First-principles data

PBE run on CsUO3Cl [P21/m] finished: mass density = 5.19 g/cc, formation energy with respect to competing phases = -1 meV/atom, cohesion energy = 5.68 eV/atom
r²SCAN+D4 run on C2H2O4 [P2_1/c] finished: net magnetic moment μ = 0.00 μB/atom
HSE06 run on fergusonite LaNbO4 [C2/c] finished: calculated min. direct gap = 5.44 eV; vs experiment: band gap = 4.35 eV (monoclinic fergusonite, powder, UV-vis diffuse reflectance)
r2SCAN run on AgCrSe2 [Fd-3m] finished: V/N = 19.8 Å³ per atom; vs experiment: AgCrSe2 (R3m): volume = 20.66 Å³/atom (4 K, diffraction)
r²SCAN+rVV10 run on Na2PdO3 [C2/m] finished: net magnetic moment μ = 0.00 μB/atom
r2SCAN run on TlLaO3 [R-3] finished: V/N = 16.0 Å³ per atom
HSEsol run on RaMgI4 [I4_1/a] finished: calculated min. direct gap = 4.31 eV, mass density = 4.90 g/cc, formation energy with respect to competing phases = 49 meV/atom
HSEsol run on NaBaSb [P63/mmc] finished: ΔH_f = -0.97 eV/atom